Calculated properties

According to r²SCAN+DMFT at 600 K with U = 4 eV, Mg2IrTcO6 (magnesium iridium technetium oxide) [Pc, monoclinic] (u: 4.0, double counting: following, bands: r2scan, kelvin: 600) (remark: with mostly assumed scattering) has a DMFT-calculated S²/ρ in the PM phase at 600 K of 3.1 μW/(cm K²) and an electronic thermal conductivity κe in the paramagnetic state at 600 K from DMFT of 3.9 W/(m·K).
According to r²SCAN, Ir4Cu intermetallic [R-3m, rhombohedral] has a TDDFT reflectance at 58.4 nm of 26.2 %, a TDDFT reflectance at 30.4 nm of 2.56 %, a TDDFT absorption depth at 58.4 nm of 4.0 nm and a TDDFT absorption depth at 30.4 nm of 13.0 nm.
According to vdW-DF-cx, Ge5P12Se5 [Pm, monoclinic] has a formation energy per atom of -0.10 eV/atom.
At the r²SCAN level, In2O3 (indium oxide) [C2/m, monoclinic] (no spin) shows a cell volume per atom of 13.2 Å3/atom. In the lab, In2O3 (R-3c) shows a volume of 12.61 Å³/atom (diffraction).
According to r²SCAN+rVV10, CuMg2Se6 (copper magnesium selenide) [Pbca, orthorhombic] has a modulus of rigidity of 32 GPa and an E-modulus of 82 GPa.
At the AMSET without the carriers' screening of phonons (r²SCAN's bands fitted to HSE06's, with spin-orbit coupling) level, CdSbP [P41212, tetragonal] (temperature: 600, bands: hse06, carriers: electrons, doping: 19) shows an AMSET-calculated electron mobility μe at 600 K of 42 cm²/Vs, a second-best-axis μn at 600 K computed with AMSET of 53 cm²/Vs, a relative contribution of polar optical phonons to electron scattering in the pure crystal at 600 K of 96 %, an electron POP scattering rate at 600 K (undoped crystal) of 57.3 per ps, an AMSET carrier mobility at an n-type doping level of 10¹⁹ cm⁻³ and T = 600 K of 32 cm²/Vs and an electrical conductivity σ calculated with AMSET for 10¹⁹ cm⁻³ electron doping at 600 K of 51 S/cm.
At the r²SCAN level, Mg5ZnSn6Sb12 [I-4] shows a crystallographic density Dx of 4.78 g cm⁻³ and a signed distance to the hull of all other phases (positive above) of 12 meV atom⁻¹.
At the GW (G0W0@HSE06) level, Cs2Hg2ZnTe4 [Ibam] (start: HSE06) shows a calculated band gap of 2.37 eV.
At the Boltzmann equation in r²SCAN+U level, CuO (copper oxide) [C2/c, monoclinic] (temperature: 100) (remark: without scattering by spins) shows a r2SCAN+U BTE lattice thermal conductivity κ_lat at 100 K, averaged over x, y and z of 257.86 W/(m·K), a lattice thermal conductivity along the least conductive direction at 100 K (BTE, r2SCAN+U) of 160.54 W/(m·K) and a ratio of κph along the most conductive direction to that along the least conductive (100 K, Boltzmann equation, r²SCAN+U) of 2.20.
At the DD-r²SCANH with spin-orbit coupling level, KCuS [Pnma] shows a DD-r2SCANH minimum direct gap minus fundamental gap of 0.04 eV.
At the r²SCAN+rVV10 level, PdTe3 [R-3m] shows a cell volume per atom of 25.7 Å3/atom.
At the HSE level, MgTe9 (magnesium telluride) [C2, monoclinic] shows a calculated band gap of 0.72 eV.
According to PBEsol+U, Mn5Ti3GeO18 [Cm, monoclinic] has an ε_inf of 7.72, a lowest zone-centre optical mode frequency of 127 1/cm, a highest Γ-point phonon frequency including LO–TO splitting of 794 1/cm, a birefringence in the static limit of 1.15 and a lowest polar phonon frequency of 127 1/cm.
At the r²SCAN level, BaScInWO6 [F-43m, cubic] shows a modulus of rigidity of 78 GPa and an E-modulus of 202 GPa.
According to HSE, Ag2HgTiS4 (silver mercury titanium sulfide) [Pmn21, orthorhombic] has a frequency of the highest optical mode at Γ calculated with the HSE06 hybrid functional, neglecting LO–TO splitting of 427 1/cm, an integrated molar absorption coefficient of the strongest IR line at the HSE06 level of 954 km/mol per formula unit, a volume-normalised total infrared band strength at the HSE06 level of 17.51 km/mol per Å³, a fraction of the total IR intensity in the strongest line (HSE06) of 29 % and a wavenumber of the most intense infrared band calculated with HSE06 of 387 1/cm.
At the r²SCAN+rVV10 level, CdSbAs [I212121, orthorhombic] shows a modulus of rigidity of 20 GPa and an E-modulus of 52 GPa.
According to r²SCAN, Tm5Pb3Ge (thulium lead germanide) [P63/mcm, hexagonal] has a logarithmic average phonon frequency ω_log in r2SCAN of 8.5 meV, a London magnetic penetration depth of the defect-free crystal from r2SCAN of 122 nm, a ξ_clean (r²SCAN) of 711 nm and a r2SCAN product λ⟨ω²⟩ of EPC constant and mean square phonon frequency of 49 meV².
At the r²SCAN level, Fe4CoCu intermetallic [P3m1, trigonal] shows a crystallographic density Dx of 8.25 g cm⁻³, a signed distance to the hull of all other phases (positive above) of 101 meV atom⁻¹, a cohesive energy of the solid of 4.54 eV/atom and a N(EF) of 0.58 per eV per atom.
According to HSE, CsKSb2S4 [C2] has a calculated minimum vertical gap between the valence and conduction bands of 2.51 eV.
At the r²SCAN+rVV10 level, Al5Nb3O12 [P63/mmc] shows a bulk modulus K of 250 GPa.
According to r²SCAN, Co5CdIn10 intermetallic [Pm, monoclinic] has a crystallographic density Dx of 7.97 g cm⁻³, a signed distance to the hull of all other phases (positive above) of 98 meV atom⁻¹, a cohesive energy of the solid of 2.96 eV/atom and a N(EF) of 0.17 per eV per atom.
According to r²SCAN, ScAg3In2 intermetallic [P63/mmc, hexagonal] has a modulus of rigidity of 24 GPa and an E-modulus of 66 GPa.
At the r²SCAN level, the (110) surface of YTa2O5N [P21] (remark: may be polar) shows a surface energy per unit area of 1.32 J m-2.
At the r²SCAN level, GeSiTe2(11-20) surface [R3m, rhombohedral] shows a surface energy per unit area of 0.34 J m-2.
According to HSE06, of the electrons alone, at long wavelengths, Sb4BO6(BO3) [P21, monoclinic] has a refractive index n of 1.618 and a birefringence of 0.282.
According to HSE, K4Sr28Pb11Bi28 intermetallic [P23, cubic] has a calculated minimum vertical gap between the valence and conduction bands of 0.41 eV.
At the r²SCAN+U level, V2W3O14 (vanadium tungsten oxide) [P2/c, monoclinic] shows a lattice thermal conductivity along the a axis at 300 K from the Boltzmann transport equation with r2SCAN+U of 3.91 W/(m·K), a b-axis lattice thermal conductivity κl at T = 300 K from Boltzmann transport theory at the r²SCAN+U level of 3.90 W/(m·K), a lattice thermal conductivity along the c axis at 300 K (BTE, r2SCAN+U) of 2.93 W/(m·K), a largest principal value of the r2SCAN+U BTE lattice thermal conductivity tensor at 300 K of 4.05 W/(m·K), a Λ50 (r2SCAN+U phonon BTE, 300 K) of 12.3 nm and an average lattice thermal conductivity of the isotopically pure crystal at 300 K (BTE, r2SCAN+U) of 3.46 W/(m·K).
At the HSE level, ErTeI [Pmmn, orthorhombic] (remark: 4f levels left out) shows a calculated minimum vertical gap between the valence and conduction bands of 1.97 eV and a calculated band-gap energy (incl. SOC) of 1.68 eV.
At the HSE level, PN3H6F2 [R32, rhombohedral] shows a calculated band gap of 5.72 eV.
At the HSE06 with spin-orbit coupling level, Bi2Sb2C3H6Te5Cl2 [P1, triclinic] shows a linear-in-k spin-splitting parameter of the conduction band edge from HSE06 of 1.20 eV Å, an overall single-axis fraction of the CBM spin texture (HSE06) of 51 %, a HSE06 lowest direct band gap minus fundamental band gap, both including spin–orbit coupling of 0.02 eV, a HSE06 overall share of valence-band-edge spins along a single axis of 55 %, a valley splitting energy at the top of the valence band with the HSE06 hybrid functional of 0.000 meV and a HSE06 Rashba fraction of the CBM spin texture of 99 %.
According to r²SCAN, Rb3Au2Br [I4/mmm] has a formation energy per atom of -0.82 eV/atom.
According to r²SCAN+U, Mg4VO5 [R-3m] has a largest atom-resolved magnetic moment of 2.17 μB and an energy of the lowest non-ferromagnetic order relative to the ferromagnetic state of -284 meV per magnetic atom.